First-principles data

Formula, Symmetry, Case, Functional, Average volume per atom [A^3/atom], lab value
TiW2, P-3m1, -, DFT (LDA), 15.2, -
BeZnSTe, R3m, -, PET-OMat-S (machine-learned potential), 21.7, -
B2 PdCu, -, 20 GPa, CHGNet 0.3.0 (machine-learned potential), 12.4, PdCu (Pm-3m) at ambient pressure: volume = 13.34 Å³/atom (diffraction)
ordered In₀.₅Ga₀.₅N, R3m, [0001] axis strained uniaxially by +1.2%, PET-OMat-S (machine-learned potential), 14.0, -